## PVO4 (Cmmm)
SevenNet-0 (machine-learned potential) results
remark: not the ground state
Hill-averaged shear modulus G_H: 111.4 GPa
E_Hill: 292.5 GPa

## orthorhombic MgGeN₂, +0.75% [001] uniaxial strain
HSE06@PBE results
calculated bandgap: 4.10 eV
observed: MgGeN2 (Pna21): band gap = 4.28 eV (film, optical transmittance)

## ordered In₀.₅Ga₀.₅As₀.₅P₀.₅ (Cm), ε_biax = -2% in the (010) plane
SCAN results
reciprocal of the direction-averaged inverse hole effective mass: 0.138 m0

## CuAu-ordered Ga₀.₅Al₀.₅N
GW (G0W0@PBE) results
calculated smallest valence-to-conduction band gap at the same k-point: 4.074 eV

## YScIn₂N₄ (Pm), ε_biax = +1.5% in the (001) plane
PET-OMAD-S (machine-learned potential) results
strain energy: 6.464 meV/atom
average in-plane stress (tensile positive): 5.350 GPa

## Sr₂ScNbO₆ (Amm2)
MACE-MPA-0 (machine-learned potential) results
mean atomic volume: 14.0 Å³ per atom

## cubic GeTe (Fm-3m)
DFT-PBE results
mean atomic volume: 27.6 Å³ per atom
observed: volume = 27.27 Å³/atom (diffraction)

## YNbO₄ (P2₁/c), ε_biax = +2.4% in the (001) plane
DFT-r2SCAN results
mean atomic volume: 13.5 Å³ per atom
observed: unstrained YNbO4 (C2/c): volume = 12.22 Å³/atom (diffraction)

## TaSi₇C₈ (R3m)
PET-MAD-S 1.6 (machine-learned potential) results
lowest zone-center optical phonon frequency (negative if imaginary): 71.97 1/cm

## Cs4BiVCl12 (P-3m1)
DFT-PBE results
mean atomic volume: 34.6 Å³ per atom

## In5GaS6, sheet
HSE06@PBE results
remark: doubtful
ionization potential: 6.71 eV

## ordered Hf₀.₇₅Zr₀.₂₅O₂ (Pmm2)
DFT-PBEsol results
enthalpy of formation: -3.62 eV atom⁻¹

## Ti₃Ta₂NbC₆ (P3m1)
PET-MAD-S 1.6 (machine-learned potential) results
mean atomic volume: 10.7 Å³ per atom

## 3C-SiC
DFT-PBE results
mean atomic volume: 10.5 Å³ per atom
observed: volume = 10.35 Å³/atom (diffraction)

## CuAgCr₂Ti₂S₈ (Imm2)
DFT (LDA) results
net magnetic moment μ: 0.43 μB/atom

## ZrMoN₂ (P3̄m1)
DFT-r2SCAN results
enthalpy of formation: -0.94 eV atom⁻¹

## GeSc₂Se₂Te₂ (I4̄m2), (001) in-plane biaxial strain of -3.6%, no out-of-plane cell relaxation
DFT (LDA) results
calculated bandgap: 0.00 eV

## HfTi₂N₃ (I4/mmm)
DFT-PBE results
D(E) averaged from about 0.2 eV below to about 0.2 eV above E_F: 0.384 states/eV per atom

## Ta3VO10 (Pm), at 10 GPa
optB88-vdW+U results
remark: doubtful
electron band mass: 1.61 m0

## Mg2CrPO6 (Cmcm)
DFT-r2SCAN results
maximum local spin moment: 2.850 μB

## Zr₃MoN₂ (Imm2)
DFT-r2SCAN results
calculated bandgap: 0.00 eV

## TiSSe, 2D sheet
DFT-r2SCAN results
D(E) averaged from about 0.2 eV below to about 0.2 eV above E_F: 0.168 states/eV per atom

## CdGa5P4 (R3m)
r²SCAN+rVV10 results
remark: doubtful: it includes the strain energy of another functional's geometry
enthalpy of formation: -0.29 eV atom⁻¹

## Ga₃ScAl₂N₆ (P31m)
DFT-PBEsol results
electron band mass: 0.24 m0